Simulation summary

formula; symmetry; system; functional; result; observed
orthorhombic TiZrBa2O6; Pmm2, no. 25; -; DFT (PBE); calculated band gap E_g 2.36 eV; TiZrBa2O6 (alloy, Pm-3m): band gap 3.3 eV (diffuse reflectance)
Nb2SSe3; P-6m2; -; RPBE; calculated band gap E_g 0.00 eV; -
SnGeSi14; P-42m; -4.5% uniaxial strain along [100]; PET-MAD-S 1.6 (machine-learned potential); mean atomic volume 20.8 Å3/atom; -
Y3Sc2AlN6; P2/m; -; DFT-LDA; calculated E_g (direct) 0.172 eV; -
cubic perovskite MgCsF3; -; -; DFT-LDA; E_f -3.49 eV per atom; -
trigonal CuLiO2; P3m1, no. 156; -; DFT (PBEsol); "ρ 4.527 g/cm³; mean NN distance 1.922 Å; a-axis lattice constant 2.957 Å; lattice parameter c 4.964 Å; shortest Cu nearest-neighbor distance 1.938 Å"; -
tetragonal TiO2; P42/nmc, no. 137; using the HfO2 cell parameters; DFT (PBEsol); calculated band gap E_g 1.74 eV; unstrained TiO2 (phase not stated): band gap 3.05 eV (above 800 K)
hexagonal LaYCl6; P-6, no. 174; (0001) in-plane biaxial strain of +2%; r2SCAN meta-GGA; calculated E_g (direct) 4.450 eV; -
trigonal MoHfN2; P-3m1, no. 164; ε_[1-100] = +0.75%, uniaxial; r2SCAN meta-GGA; N(E) within ~0.2 eV of E_F 0.313 states/eV per atom; -
orthorhombic Al3Ga3N4As2; Pmm2, no. 25; -; PET-MAD-S 1.6 (machine-learned potential); mean atomic volume 14.1 Å3/atom; -
wurtzite MgTe; -; at 1.5 GPa; HSE06 hybrid DFT; calculated E_g (direct) 3.327 eV; MgTe (β, wurtzite, P63mc) at ambient pressure: band gap 3.49 eV (direct)
monoclinic Ga6InAlP2As6; Cm, no. 8; sheared by +2.25% between the [100] and [010] axes; SevenNet-l3i5+D3(BJ) (machine-learned potential); "strain energy E_s 1.177 meV atom⁻¹; shearing stress 0.740 GPa"; -
MgLa2TiO6; P4/mmm; -; DFT (PBE); mean atomic volume 12.2 Å3/atom; MgLa2TiO6 (P21/c): volume 12.10 Å³/atom (diffraction)
tetragonal VNa3O4; I-42m, no. 121; -; r2SCAN meta-GGA; wavenumber of the lowest-lying optical phonon at the Brillouin zone centre (negative if imaginary) 136.4 cm^-1; -
monoclinic NbFeTe3; P21/m, no. 11; FM state; PBE+D3(BJ); net magnetization 0.36 μ_B/atom; -
orthorhombic BaI2; Pnma, no. 62; -; r2SCAN+D3(BJ); "ρ 5.146 g/cm³; mean NN distance 3.515 Å; a-axis lattice constant 8.907 Å; unit cell dimension b 5.293 Å; lattice parameter c 10.71 Å; shortest Ba nearest-neighbor distance 3.452 Å"; density 5.15 g/cm³ (C23), a = 8.922, b = 5.304, c = 10.695 Å (quoted from Brackett et al., on the paper's own axes)